Crystal  Symmetry  Case  Theory  Remark  Result  lab value
SnS2  -  sheet  HSEsol  -  E$_{vac}$ − E$_{VBM}$ 7.4 eV  -
monoclinic CdZnNb$_2$S$_7$  C2  -  PBEsol  -  theoretical minimum vertical band gap 0.656 eV  -
trigonal In$_2$Ga$_4$NSb$_5$  P3m1  -  LDA  -  atomic volume 27 Å³/atom  -
Na3PS4  P-421c  at 3 GPa  PET-OMat-S+D3(BJ) (machine-learned potential)  -  atomic volume 19 Å³/atom  -
CuYCl4  P2/m  -  PBE+D3(BJ)  doubtful  harmonic mean of the directional hole effective masses 2.739 m₀  -
PtCo2Si3  P4/mmm  -  PET-OMat-S (machine-learned potential)  -  E$_{form}$ -0.3 eV/atom  -
tetragonal PbTiN$_2$  P4/nmm  -2.4% (100) biaxial strain  PET-OMAD-S (machine-learned potential)  -  atomic volume 14 Å³/atom  -
C  R-3m  -0.5% uniaxial strain along [1-100]  vdW-DF2  -  total energy per atom referenced to zero strain 0.672 meV atom⁻¹; uniaxial stress (+ tensile, − compressive) -4.750 GPa  -
hexagonal NbFe$_6$Pb$_6$  P6/mmm  -  SevenNet-0 (machine-learned potential)  -  atomic volume 19 Å³/atom  -
BeSc2P2Se  P-6m2  -  HSE06  -  theoretical minimum vertical band gap 2.218 eV  -
rock-salt rubidium chloride  -  -  PET-OMat-S (machine-learned potential)  without LO-TO splitting  highest-frequency Γ mode without LO–TO splitting 101 1/cm  RbCl (Fm-3m): highest zone-centre phonon 118 cm⁻¹ (film, far-infrared transmission)
rhombohedral PdZnPb$_2$O$_6$  R3  -  r2SCAN  -  m$_e$* 1.71 m₀  -
ReNiAs  F-43m  -  PBEsol  doubtful: differences from other cells or methods may come from unequal k-meshes, smearings or other settings; without LO-TO splitting  highest-frequency Γ mode without LO–TO splitting 221 1/cm  -
tetragonal La$_2$FeAl$_8$  P4/mmm  -  MACE-MPA-0 (machine-learned potential)  -  atomic volume 20 Å³/atom  -
rhombohedral Sc$_2$InGaO$_6$  R3  -  MACE-MPA-0 (machine-learned potential)  -  K$_0$ 167 GPa  -
Hg2SeTe  P3m1  -  Stillinger-Weber (force field)  -  atomic volume 31 Å³/atom  -
orthorhombic BaHfTi$_2$O$_7$  Imma  -  PBEsol  -  atomic volume 12 Å³/atom  -
rhombohedral Zn$_2$SnSiO$_6$  R3  -1.2% (0001) biaxial strain  r2SCAN  -  total energy per atom referenced to zero strain 4.273 meV atom⁻¹; half-trace of the in-plane stress tensor (compression negative) -5.736 GPa  -
rhombohedral Mg$_2$GeSiO$_6$  R3  -  SevenNet-0+D3(BJ) (machine-learned potential)  -  atomic volume 9 Å³/atom  -
Ta3IrSi4  Pm  -  MACE-MPA-0 (machine-learned potential)  doubtful: it relaxed to a cell whose proportions differ from the given one's by over 8%  atomic volume 15 Å³/atom  -
cubic palladium (Pd)  Fd$\bar{3}$m  -  WC  -  density of states within about 0.2 eV of the Fermi energy 1.702 states/eV per atom  -
rhombohedral CdZn$_7$Te$_8$  R3m  -  PET-OMAD-S (machine-learned potential)  -  atomic volume 29 Å³/atom  -
hexagonal PbHgSe$_2$  P$\bar{6}$m2  -  PBE+D3(BJ)  -  lattice parameter a 4.335 Å; c 16.59 Å; mass density 6.960 g/cm³; average distance from each atom to its closest neighbor 2.723 Å; minimum first-shell coordination distance d$_{min}$ of Pb 2.860 Å; maximum first-shell bond length around lead 2.860 Å  -
rhombohedral Cu$_3$Zn$_2$  R$\bar{3}$m  -  PBEsol  -  K$_0$ 152 GPa  -